Calculated properties

We ran DFT (r2SCAN) on the (201) surface of Fe-Pt compound Fe2Pt5 (space group C2/c) and found that its γ_surf is 1.66 J m⁻².
We ran first-order quasi-harmonic phonons in HSE06 (with r2SCAN's k-mesh correction) on ilmenite-type MgGeO3 (space group R-3) and found that its HSE06 volume at room temperature including vibrational effects is 9.79 Å^3/atom and its absolute ratio of negative- to positive-Grüneisen mode contributions to thermal expansion at room temperature (HSE06) is 0.00 %. As measured, it has a volume of 9.67 Å³/atom (diffraction).
When Ag2HgS4Si(112) (space group I-42m) is calculated with DFT (r2SCAN), the γ_surf is 0.41 J m⁻².
We ran Boltzmann equation in PET-MAD, on a structure that the potential relaxed and DFT didn't on Sr2Bi2Te5 (space group P-3m1) (temperature: 300) and found that its MLIP-BTE mean free path Λ50 at 50% thermal conductivity accumulation at room temperature is 20.7 nm.
We ran DFT (r2SCAN) on tetrasulfur tetranitride(103) (space group I-42m) (remark: perhaps lowered by a distortion) and found that its γ_surf is 0.02 J m⁻².
When nickel tin bromide (NiSnBr6) (space group P-31c) is calculated with Boltzmann equation in r2SCAN+rVV10, the mean ratio of phonon line width to phonon frequency at room temperature (DFT-BTE, r2SCAN) is 1.84 %.
When anticotunnite lithium oxide is calculated with DFT (r2SCAN), the theoretical smallest direct gap is 6.58 eV.
We ran DFT (r2SCAN) on manganese germanide (Mn5Ge) (space group Cmmm) and found that its G-modulus is 50 GPa and its Young's modulus of elasticity is 123 GPa.
When SrHfSb2 (space group R-3m) is calculated with r2SCAN+rVV10, the theoretical band gap is 0.00 eV.
We ran r2SCAN+rVV10 on ordered Cd0.75Zn0.25Te (space group P-43m) and found that its magnetic moment per atom is 0.00 μB/atom.
When indium monoxide (space group I4/mmm) is calculated with DD-r2SCANH with spin-orbit coupling, the theoretical band gap is 2.23 eV.
We ran DFT (r2SCAN) on the (110) surface of Hf-Os-Al compound Hf4Os5Al (space group P4/mmm) and found that its work function Φ is 4.69 eV.
We ran Boltzmann equation in r2SCAN+rVV10 on copper indium telluride (CuIn5Te8) (space group P-42m) and found that its proportion of κL due to wave-like phonon tunnelling at room temperature (Boltzmann equation, r2SCAN) is 3.77 %, its ratio of maximum to minimum directional lattice thermal conductivity at room temperature from the Boltzmann transport equation with the r2SCAN functional is 1.19, its lowest principal lattice thermal conductivity at room temperature from the phonon Boltzmann equation with r2SCAN force constants is 2.07 W m⁻¹ K⁻¹, its mean ratio of phonon line width to phonon frequency at room temperature (DFT-BTE, r2SCAN) is 1.85 % and its lattice thermal conductivity (κxx + κyy + κzz)/3 at room temperature (r2SCAN, BTE) is 2.33 W m⁻¹ K⁻¹.
We ran DFT (r2SCAN) on the Ba-Rh-Cu compound BaRhCu2 (space group R3m) and found that its Allen-Dynes logarithmic average frequency ωln calculated with the r2SCAN functional is 10.8 meV and its λep⟨(ħω)²⟩ with the r²SCAN functional is 45 meV².
When ordered MgTe0.75S0.25 (space group P-43m) is calculated with r2SCAN+rVV10, the bulk modulus B is 43 GPa.
When scandium copper silicide (Sc3Cu4Si4) (space group Immm) is calculated with r2SCAN, from the optical spectrum, the ħω_p (Drude) is 3.17 eV.
We ran Boltzmann equation in r2SCAN+rVV10 on BO3SbSr3 (space group P6_3/mmc) and found that its proportion of κL due to wave-like phonon tunnelling at room temperature (Boltzmann equation, r2SCAN) is 4.13 %, its ratio of maximum to minimum directional lattice thermal conductivity at room temperature from the Boltzmann transport equation with the r2SCAN functional is 1.05, its lowest principal lattice thermal conductivity at room temperature from the phonon Boltzmann equation with r2SCAN force constants is 3.18 W m⁻¹ K⁻¹, its mean ratio of phonon line width to phonon frequency at room temperature (DFT-BTE, r2SCAN) is 1.87 % and its lattice thermal conductivity (κxx + κyy + κzz)/3 at room temperature (r2SCAN, BTE) is 3.28 W m⁻¹ K⁻¹.
When ordered Ge0.1875Si0.8125(001) (space group P1) is calculated with DFT (r2SCAN) (remark: may be polar), the γ_surf is 1.53 J m⁻².
We ran DFT (r2SCAN) on rubidium lead oxide (Rb2Pb4O7) (space group P-1) and found that its κph,a (300 K, r2SCAN BTE) is 3.00 W m⁻¹ K⁻¹, its κph(300 K) parallel to b from the Peierls–Boltzmann equation at the r²SCAN level is 1.04 W m⁻¹ K⁻¹, its κL,c(300 K) from DFT (r2SCAN) + phonon BTE is 1.07 W m⁻¹ K⁻¹, its Λ50 at room temperature (phonon BTE, r2SCAN) is 24.3 nm, its isotropic average of the lattice thermal conductivity tensor at room temperature without isotopic disorder (phonon Boltzmann equation, r2SCAN meta-GGA) is 1.68 W m⁻¹ K⁻¹ and its Γ_4ph/Γ_total of heat-carrying phonons at room temperature (r2SCAN, BTE) is 8.7 %.
When Sc3MgC4 (space group Immm) is calculated with DFT (r2SCAN), the ΔEf is -0.44 eV per atom.
We ran DFT (r2SCAN) on La5Si3N9 (space group Cmce) and found that its magnetic moment per atom is 0.00 μB/atom.
We ran DFT (r2SCAN) on the (101) surface of Mo-Tc compound Mo7Tc (space group P4/mmm) and found that its γ_surf is 3.10 J m⁻².
We ran phonons alone in PBEsol, with the spins held in order, at 300 K on the Fe-Pd compound Fe3Pd8 (space group C2/m) and found that its electron MFP for e-ph scattering ℓe-ph(300 K) is 56.0 nm and its phonon contribution to the electrical resistivity at room temperature is 4.21 μΩ-cm.
We ran HSE06 with independent particles on BCa3O3Sb (space group P6_3/mmc) (wavelength: 589) and found that its HSE06 absorption coefficient at 589 nm is 0 per μm, its electronic dielectric constant ε∞ (HSE06, IPA) is 4.92 and its Vd (HSE06 bands) is 8.2.